DFT results

MnFe2S4 in C2
functional: r²SCAN
calculated band gap: 0.92 eV

calcium carbonate (CaCO₃) in P2₁2₁2₁, No. 19
functional: HSE06
calculated band gap: 7.14 eV

NaSrCl₃ in R3̄, No. 148
functional: DD-r2SCANH with spin-orbit coupling
calculated band gap: 8.83 eV

BiCdO₂I in Amm2, No. 38
functional: HSE06
calculated band gap: 2.55 eV
expt.: BiCdO2I (alloy, I4/mmm): band gap = 2.52 eV (nanostructure, optical absorption edge)